Calculated properties

Compound	Space group	Case	Method	Remark	Result	observed
MgZn₅Se₄Te₂	P31m	-	GGA-PBEsol	-	calculated band gap 1.26 eV	-
HfAg2	P4/nmm	at 5 GPa	TM	-	mean density of states in a window of roughly ±0.2 eV centred on E_F 0.345 states/eV per atom	-
WSnSSe₃	Pmn2₁	-	r2SCAN+rVV10	without LO-TO splitting	highest Γ-point phonon frequency 350 cm-1	-
InB₃N₄	P4̄3m	biaxially strained by +2% in the (111) plane, cell otherwise fixed	LDA (VWN)	-	calculated band gap 3.22 eV	-
Nb₇Au	P4/mmm	pressurized to 4 GPa	GGA-PBEsol	-	V/N 17.1 Å³ per atom	-
Rb₂KRhF₆	Fm3̄m	-	HSE	-	ρ_calc 3.920 g/cm³; mean NN distance 2.272 Å; unit-cell parameter a 8.977 Å; avg. NN distance at the K site (6 neighbors) 2.512 Å	density 4.01 g/cm³ (elpasolite, powder), a = 8.876 Å (elpasolite, powder)
delafossite AgInO₂	-	under uniaxial strain of -1% in the [112̄0] direction	r²SCAN	-	V/N 14.7 Å³ per atom	unstrained AgInO2 (R-3m): volume 14.63 Å³/atom (diffraction)
Ta3Mo2	I4/mmm	-	GGA-PBEsol	-	mean density of states in a window of roughly ±0.2 eV centred on E_F 0.877 states/eV per atom; direction-averaged ω_p 7.267 eV; in-plane Drude plasma frequency 7.673 eV; ω_p ∥ c 6.380 eV; directionally averaged resistivity–mean free path product 6.675 10⁻¹⁶ Ω m²; ρλ perpendicular to the c-axis 5.888 10⁻¹⁶ Ω m²	-
Li₂CdSiSe₃Te	Cm	-	r²SCAN	-	average distance from Se to its 4 nearest neighbors 2.515 Å	-
CuHg₂GaS₄	I4̄	-	PET-OMAD-S (machine-learned potential)	-	K_0 69 GPa	-
TaAl	P4/nmm	with the lattice vectors of WAl	GGA-PBEsol	-	ab-plane electron-phonon resistivity at 300 K 24.36 μΩ·cm; ρ_c (phonon-limited, 300 K) 42.20 μΩ·cm; electron-phonon coupling constant λ 0.828; electronic mean free path ℓ at 300 K 2.905 nm	unstrained TaAl (phase not stated): resistivity 27 μΩ cm
ZrTaNbSi₆	P2	-	HSE	doubtful: it includes the strain energy of another functional's geometry	ΔE_f -0.58 eV atom⁻¹	-
Pb₃ZnSTe₃	R3m	-	GGA-PBEsol	-	single-crystal elastic constant C44 -0.12 GPa	-
Sn₃Ge₄C	P3m1	-	r²SCAN	-	V/N 24.0 Å³ per atom	-
IrCu₈	I4/mmm	under uniaxial strain of +0.75% in the [110] direction	r²SCAN	-	lowest Γ-point phonon frequency excluding acoustic modes (imaginary reported as negative) 123.6 cm-1	-
ordered Na₀.₅Li₁.₅BeTe₁.₅S₀.₅	Cm	-	r²SCAN	-	V/N 21.5 Å³ per atom	-